{"compound": "B1 yttrium monoselenide", "system": "ε_biax = +1% in the (001) plane", "method": "PET-MAD-S 1.6 (machine-learned potential)", "volume [Å³/atom]": 24, "expt.": "unstrained YSe (Fm-3m): volume = 23.76 Å³/atom (diffraction)"}
{"compound": "D022 hafnium trialuminide", "method": "r2SCAN", "resistivity times mean free path, ρλ (in the basal plane) [10⁻¹⁶ Ω m²]": 14.85, "resistivity times mean free path, ρλ (along c) [10⁻¹⁶ Ω m²]": 15.74}
{"compound": "zircon-type yttrium(III) phosphate", "method": "PBE", "volume [Å³/atom]": 12, "expt.": "volume = 11.90 Å³/atom (diffraction)"}
{"compound": "β-cristobalite silicon(IV) oxide", "space_group": "I4̄2d", "system": "+2% axial strain in the [001] direction", "method": "GW (G0W0 from PBE)", "calculated band gap [eV]": 8.9, "expt.": "unstrained SiO2 (phase not stated): band gap = 9.0 eV (indirect)"}
{"compound": "tetragonal GaAl₂BN₄", "space_group": "I4̄2m", "system": "ε_biax = +0.8% in the (100) plane", "method": "PET-MAD-S 1.6+D3(BJ) (machine-learned potential)", "energy relative to the unstrained cell [meV/atom]": 1.469, "mean in-plane stress, positive in tension [GPa]": 3.011}
{"compound": "MgZn2O3", "space_group": "I-4m2", "system": "+2% biaxial strain in the (100) plane", "method": "PBEsol", "lowest optical phonon at the zone centre (negative if imaginary) [cm⁻¹]": 116.8, "mean lattice thermal conductivity at 300 K [W/(m K)]": 28.96, "lattice thermal conductivity across the c axis at 300 K [W/(m K)]": 31.98, "mean lattice thermal conductivity at 300 K with a single isotope of each element [W/(m K)]": 30.90}
{"compound": "ScAlN2", "space_group": "R-3m", "system": "-0.8% biaxial strain in the (0001) plane", "method": "AM05", "energy relative to the unstrained cell [meV/atom]": 2.415, "mean in-plane stress, positive in tension [GPa]": -4.665}
{"compound": "zinc-blende boron monophosphide", "system": "external pressure of 12 GPa", "method": "HSE06", "calculated smallest direct gap [eV]": 4.463, "expt.": "BP (F-43m): smallest direct gap = 4.25 eV (film, photo- and electroreflectance)"}